Computed values

tetragonal MgZn4O5 (space group I-4m2, No. 119), (100) plane strained biaxially by -4.5%, remaining dimensions unchanged by DFT (LDA) → mean electron effective mass 0.19 m_e
tetragonal PbFeCr4O8 (space group I-4m2, No. 119) by PBE+U → formation energy -2.07 eV/atom
orthorhombic Ru2Nb3C2N3 (space group Amm2, No. 38) by LAK → volume 11.0 Å³/atom
BCT-ZnO by PET-MAD-S 1.6 (machine-learned potential) → shear modulus (Hill average) 34.46 GPa, Young's modulus (Hill average) 95.43 GPa, energy relative to the wurtzite structure 33.34 meV/atom; vs measured: ZnO (wurtzite, P63mc): Young's modulus 124 GPa; ZnO (zincite, P63mc): shear modulus 46.3 GPa (single crystal, 298 K, constant electric field)
orthorhombic LuGaYN3 (space group Imm2, No. 44), 12 GPa by HSE06@PBE → calculated band gap 2.17 eV
orthorhombic LiHfZr2 (space group Pmm2, No. 25), +1.5% [001] uniaxial strain, lateral dimensions fixed by DFT-PBEsol → calculated band gap 0.00 eV
tetragonal Cs3BrI2 (space group I4/mmm, No. 139) by SevenNet-l3i5 (machine-learned potential) → lowest optical phonon at the zone centre (negative if imaginary) 12.08 cm⁻¹
TiVO4 (space group Cm), +1% uniaxial strain along [010] by MACE-MPA-0 (machine-learned potential) → volume 12.2 Å³/atom
LaYSc2O6 (space group P4/mmm), on the lattice of LaYAl2O6 by DFT-r2SCAN → calculated smallest direct gap 2.886 eV
tetragonal LiZnPO4 (space group I-4, No. 82), +2% uniaxial strain parallel to [001] by DFT-PBEsol → lattice constant a 4.684 Å, lattice constant c 7.569 Å, density 3.346 g/cm³, mean distance to the nearest neighbour 1.673 Å, shortest distance from Li to its first shell of neighbours 1.988 Å, longest distance from Li to its first shell of neighbours 1.988 Å
Na3As (space group Fm-3m) by MACE-MPA-0 (machine-learned potential) → lowest optical phonon at the zone centre (negative if imaginary) 94.32 cm⁻¹
rhombohedral Y2O3 (space group R-3c, No. 167), biaxially strained by -1.6% in the (11-20) plane by DFT-PBE → volume 14.5 Å³/atom; vs measured: unstrained Y2O3 (Ia-3): volume 14.87 Å³/atom (diffraction)